{"compound": "bismuthinite (Bi2S3)", "method": "r2SCAN0", "K0 [GPa]": 28, "lab value": "bulk modulus = 36.6 GPa (pressure-volume equation of state)"}
{"compound": "Ba4Ru3O10", "space_group": "Cmce", "method": "r²SCAN", "K0 [GPa]": 108, "lab value": "bulk modulus = 113.3 GPa (X-ray diffraction to 5.4 GPa)"}
{"compound": "KF", "space_group": "Fm-3m", "method": "PBE+D3", "K0 [GPa]": 32, "lab value": "bulk modulus = 31.9 GPa (cubic, single crystal, 298 K, derived from single-crystal elastic constants)"}
{"compound": "EuIrGe3", "space_group": "I4mm", "method": "HSEsol", "K0 [GPa]": 107, "lab value": "bulk modulus = 100 GPa (powder, 295 K, synchrotron XRD to 38 GPa in neon)"}
{"compound": "MnCuO2", "space_group": "C2/m", "method": "vdW-DF2", "K0 [GPa]": 93, "lab value": "bulk modulus = 116 GPa (monoclinic distorted delafossite, powder, synchrotron XRD in diamond anvil cell)"}
{"compound": "α-SnSe", "space_group": "Pnma", "method": "BEEF-vdW", "K0 [GPa]": 20, "lab value": "bulk modulus = 31 GPa (isothermal)"}
{"compound": "phenacite (Be2SiO4)", "method": "PBEsol, Reuss's bound at 300 K, on the crystal relaxed again in that", "K0 [GPa]": 175, "lab value": "bulk modulus = 201 GPa (high-pressure X-ray diffraction)"}
{"compound": "natalyite (VNaSi2O6)", "method": "PBE+D3", "K0 [GPa]": 114, "lab value": "bulk modulus = 114.7 GPa (single crystal, single-crystal XRD in diamond-anvil cell to 11 GPa)"}